Simulation summary

1. Pt3Rh2Se10 in P-3m1: r²SCAN+rVV10 average volume per atom 20 Å³ per atom
2. Sr3NiZn2 in Pnma: r²SCAN+rVV10 average volume per atom 29 Å³ per atom
3. WTe7S8O32 in P1: DFT (r2SCAN) magnetization M 0.0 μB per atom
4. rhombohedral BiAlO3 in R3c, Mn in an interstitial position (Mn_{i}): the study of a defect (r²SCAN, against HSE06's band edges) defect formation energy for a midgap Fermi level, minimized over the allowed atomic chemical potentials 2.59 eV, formation energy of the interstitial with the Fermi level at midgap, referenced to the pure element 0.47 eV
5. Ba3Ge2O7 in I4/mmm: DFT (r2SCAN) shear modulus 65 GPa, E-modulus 166 GPa
6. FeO in C2/c: r²SCAN+U+rVV10 density 5.86 g/cc, decomposition energy (negative if stable) 2 meV/atom; vs expt.: FeO (wüstite, Fm-3m): density 5.7 g/cm³
7. wurtzite indium monoantimonide: DFT (r2SCAN) calculated minimum direct band gap 0.05 eV; vs expt.: InSb (sphalerite, F-43m): band gap 0.17 eV (300 K, direct)
8. Ag2CoO5(10-1) surface in C2/c: DFT (r2SCAN) WF 6.4 eV
9. SnGeO4 in Cmmm: an optimally tuned hybrid with spin-orbit coupling calculated bandgap energy 3.7 eV
10. BaLa2O4 in Fd-3m: r²SCAN+rVV10 magnetization M 0.0 μB per atom
11. Pd5Au7(31-3) surface in C2/m: RPBE specific surface energy 0.9 J m⁻²
12. MgZr3(221) surface in Pm-3m: DFT (r2SCAN) specific surface energy 1.6 J m⁻²
13. InTe2(010) surface in Pnnm: r²SCAN+rVV10 specific surface energy 0.2 J m⁻²
14. Zn2Sn2As3N in C2: HSEsol magnetization M 0.0 μB per atom
15. Ge2S in Cmcm: r²SCAN+D4 interlayer sliding barrier 5.09 meV/Å², sliding energy barrier (higher value if there are two interlayer gaps) 5.09 meV/Å²
16. Rh6CuGa5(110) surface in Cmmm: DFT (r2SCAN) specific surface energy 2.0 J m⁻²
17. InGeSe3 in P-31m, Ni in an interstitial position (Ni_{i}): r²SCAN+rVV10, against HSE06's band edges donor CTL below the CB minimum 0.54 eV, energy separation between the deepest defect level and the nearest band edge 0.54 eV
18. MnNiSi in Pnma: r²SCAN+rVV10 magnetization M 1.0 μB per atom; vs expt.: net moment 0.873 μB/atom
19. Ba2Ce2O5 in Pbam: DFT (r2SCAN) average volume per atom 20 Å³ per atom
20. Cu2CdSn3S8 in P4332: the study of doping limits (r²SCAN+rVV10, against HSE06's band edges) n-type pinning energy below the CBM -0.03 eV
21. Ca2Hf7O16 in R-3: hybrid DFT (HSE06) calculated minimum direct band gap 6.01 eV, calculated SOC-corrected band gap 5.98 eV
22. V2WMo in F-43m, (110) surface, slab: large: DFT (r2SCAN) S adsorption energy (r2SCAN) -3.44 eV, difference in adsorption energies (H minus S) at the r²SCAN level 2.36 eV
23. Ca12Be17O29(110) surface in F-43m: DFT (r2SCAN) N2 adsorption energy E_ads from the exchange-correlation functional used in this trial -0.74 eV
24. Zr3Te2 in I4/mmm: optB86b-vdW magnetization M 0.0 μB per atom